Computed values

BLYP gives HfMoN4Ti2 in Pmmm, #47 (lattice fixed to that of HfZrTi2N4) a calculated band gap Eg of 0.0 eV.
HISS+SOC predicts that LaPZn5 in P4/mmm, #123 has an electronic density of states near the Fermi level (within about 0.2 eV) of 0.398 states/eV per atom.
AM05 predicts that ordered Zr0.5Ti1.5ZnN in Pm, #6 (remark: doubtful: it includes the strain energy of another functional's geometry) has an enthalpy of formation of -1.2 eV/atom.
PBEsol gives ordered In0.5Al0.5P0.25Sb0.75 in P3m1, #156 (remark: without LO-TO splitting) an ω_max(Γ) of 405 1/cm.
PBEsol gives F6NbV in I4/mmm, #139 a bulk modulus of 98 GPa.
r2SCAN predicts that Fe2Ga2La in I4/mmm, #139 (remark: without LO-TO splitting) has an ω_max(Γ) of 239 1/cm.
HISS+SOC gives La2SnZn2 in Immm, #71 a V/N of 26 Å^3/atom.
LDA predicts that AgC2Cs in P4/mmm, #123 has a mh* (harmonic average over directions) of 0.749 m_e.
HSE06 gives W4CuAgAl6 in C2/m a minimum optical phonon frequency ω_min at the Γ point (imaginary modes negative) of 31.44 1/cm.
r2SCAN gives Au5Cu4 in I4/mmm (remark: without LO-TO splitting) an ω_max(Γ) of 176 1/cm.
SevenNet-l3i5 (machine-learned potential) predicts that AlAs6Ga3In3Sb in Cm, #8 has an enthalpy of formation of -0.3 eV/atom.
HSE06 gives RhPdZnAl in P4mm (-1.5% uniaxial strain along [110]) a V/N of 14 Å^3/atom.
PBEsol gives CaPdAg4 in F-43m (+1% biaxial strain in the (111) plane) an electronic density of states near the Fermi level (within about 0.2 eV) of 0.267 states/eV per atom, a strain energy Es of 1.755 meV atom⁻¹ and a mean in-plane stress (negative in compression) of 1.489 GPa.
PBEsol predicts that CaLiS3Y in C2/m, #12 has a V/N of 20 Å^3/atom.
SOGGA11 gives AlCoCuIr in F-43m, #216 an enthalpy of formation of -0.3 eV/atom.
PET-MAD-S 1.6 (machine-learned potential) predicts that Ga2BNSb2 in Imm2 has a V/N of 18 Å^3/atom.
optB88-vdW predicts that BaSrTi2N4 in I-4 has an enthalpy of formation of -1.5 eV/atom.
r2SCAN predicts that nickel monosilicide in C2/m, #12 has a V/N of 12 Å^3/atom. Experiment gives NiSi (Pnma) a volume of 12.10 Å³/atom (diffraction).
MACE-MPA-0 (machine-learned potential) predicts that palladium ditelluride in Pnnm, #58 has a V/N of 26 Å^3/atom. In the lab, PdTe2 (P-3m1) shows a volume of 23.90 Å³/atom (113 K, diffraction).
r2SCAN gives ordered Hg0.4Zn0.6S0.4Te0.6 in R3m, #160 (biaxial ε∥ = -0.5%, (10-10) plane) (remark: without LO-TO splitting) an ω_max(Γ) of 319 1/cm.
HSE06 gives ordered In0.5Al0.5TiSb2 in R3m, #160 a highest spin moment of any atom of 1.280 Bohr magnetons.
HSEsol+SOC predicts that AgAl2BaSi in Imm2, #44 (lattice fixed to that of BaMgAl2Si) has a calculated band gap Eg of 0.0 eV.
LDA predicts that Au3Fe in Pmmn, #59 has an electronic density of states near the Fermi level (within about 0.2 eV) of 0.886 states/eV per atom, a spin polarization around the Fermi energy of -66.78 % and a highest spin moment of any atom of 3.046 Bohr magnetons. Experimentally, Au3Fe (alloy, Fm-3m) has an ordered moment of 3 μB (for Fe, SQUID magnetometry).
SCAN+rVV10 gives S2Sb in C2/m, #12 (under biaxial strain of +1% in the (001) plane, other dimensions fixed) a strain energy Es of 1.325 meV atom⁻¹ and a mean in-plane stress (negative in compression) of 1.008 GPa.
HSEsol predicts that Ag2S3SeSnZn in P1, #1 has a calculated band gap Eg of 1.4 eV.
BLYP gives ordered Ag3Ta0.5Nb0.5S4 in P-4m2, #115 an enthalpy of formation of -0.6 eV/atom.
SG4 gives MgN2Zr in I4_1/amd, #141 an enthalpy of formation of -1.4 eV/atom.
SevenNet-l3i5 (machine-learned potential) gives Pd5Ru in P-62m, #189 an elastic stiffness constant C44 of 44.81 GPa, a ν (Hill average) of 0.378, an isotropic aggregate VP of 4.816 km/s, a S-wave velocity of the polycrystalline material of 2.136 km/s and a Debye temperature derived from elastic moduli of 289.9 K.
HSE06 gives silicon disulfide in Pna2_1, #33 a largest S–ligand distance in the first coordination shell of 2.147 Å.
SCAN gives Bi2CaHfO6 in R3, #146 (remark: doubtful: it includes the strain energy of another functional's geometry) an enthalpy of formation of -2.4 eV/atom.
GW (G0W0 from r²SCAN) predicts that ordered Mg0.25Cd0.5Zn0.25Se in Pm, #6 has a calculated band gap Eg of 2.3 eV.
HISS gives bct indium an electronic density of states near the Fermi level (within about 0.2 eV) of 0.361 states/eV per atom and a Fermi-surface average of vF of 18.15 10⁵ m/s.